First-principles data

Q: What does HSEsol give for wolframite-type ScTaO4 [P2/c]?
A: The theoretical band gap is 5.68 eV.

Q: What does DFT (PBEsol) give for YNi₄B [P6/mmm]?
A: The formation energy is -0.51 eV per atom.

Q: What does PBE+D3(BJ) give for a 2D sheet of MoSeTe [R3m] (1-layer-thick film) (remark: doubtful)?
A: The electron affinity is 4.11 eV.

Task: estimate the DFT (PBE) result for a Nb atom occupying a Hf lattice site (Nb(Hf)) in monoclinic hafnia [P2₁/c] (25% Nb doping).
Answer: lattice constant a 5.121 Å, lattice constant b 5.166 Å, lattice constant c 5.328 Å, mean distance from the doped site to its 7 nearest neighbours 2.136 Å and change in volume per atom -0.974 %

Task: estimate the DFT (PBEsol) result for TaNbP₄ [Cm] (remark: doubtful).
Answer: shear modulus (Hill average) 117.8 GPa, Young's modulus (Hill average) 287.6 GPa, Poisson's ratio (Hill average) 0.221, longitudinal speed of sound in a polycrystal 6.825 km/s, transverse speed of sound in a polycrystal 4.084 km/s and elastic Debye temperature 538.6 K

Task: estimate the DFT (PBE) result for a Ge atom occupying an As lattice site (Ge(As)) in Ba₂Mn₃As₂O₂ [I4̄m2] (1-in-8 replacement) (remark: doubtful: the average over energy may be far from the value at the Fermi level itself, and can even change the other way).
Answer: spin polarisation near the Fermi level -17.49 %

Task: estimate the DFT (PBEsol) result for SiGe (100) [Iba2] (d_slab = 6.8 Å, hydrogen termination).
Answer: electron affinity 3.71 eV

Task: estimate the DFT (LDA) result for a 2D sheet of Sb₂Se₃ (antimony triselenide) [Pnma] (2L).
Answer: cleavage energy 0.37 J/m²

Task: estimate the WC result for FeB-type lanthanum monosilicide (010) (slab thickness = 8.0 Å) (remark: doubtful: it includes the strain energy of another functional's geometry).
Answer: surface energy 1.10 J/m²

Q: What does PET-OMAD-S (machine-learned potential) give for pyrite copper disulfide?
A: The volume is 15.5 Å³ per atom.
In experiments on it, the volume is 16.17 Å³/atom (diffraction).

Task: estimate the RPBE result for a Cd atom occupying an Ag lattice site (Cd(Ag)) in AgSe [F4̄3m] (1-in-16 replacement) (remark: doubtful: it includes the strain energy of another functional's geometry).
Answer: substitution energy -1.39 eV

Task: estimate the DFT (PBE) result for neutral H at an interstitial site (Hᵢ) in anti-rutile dititanium nitride (24-atom supercell).
Answer: density of states within about 0.4 eV of the Fermi level 0.493 states/eV per atom

Task: estimate the DFT (PBEsol) result for InAl₅As₆ [Cm].
Answer: theoretical widest gap near the Fermi level 1.386 eV and theoretical gap between filled and empty levels 1.386 eV

Task: estimate the DFT (PBE) result for ZrTa₄C₅ (010) [Immm] (slab thickness = 9.0 Å).
Answer: mean distance to the nearest neighbour 2.166 Å, distance between the film's outermost nuclei 6.888 Å and shortest distance between two atoms 2.052 Å

Q: What does DFT (PBEsol) give for NaLiBa₂Ca₄N₂ [Amm2]?
A: The volume is 32.4 Å³ per atom.

Task: estimate the DFT (r2SCAN) result for In₇As₄Sb₃ [P1].
Answer: lattice constant a 6.312 Å, lattice constant b 7.707 Å and lattice constant c 9.972 Å